Experiment gives CaSiO3 (P-1) a volume of 13.26 Å³/atom (diffraction).
Task: estimate the r2SCAN result for cubic CaSiO3 perovskite [Pm-3m].
Answer: V/N 9 A^3/atom